First-principles data

Within HSE06, RbCoFe2Cl8 (space group P-1) is found to have a calculated bandgap of 0.5 eV.
Within G₀W₀@r²SCAN, K3Cu3Th2S7 (space group Cmcm, no. 63) (r²SCAN-relaxed geometry) is found to have a calculated bandgap of 2.7 eV. Measurements on K3Cu3Th2S7 (Cmcm) find an optical gap of 2.49 eV (at an unstated temperature, by optical spectroscopy).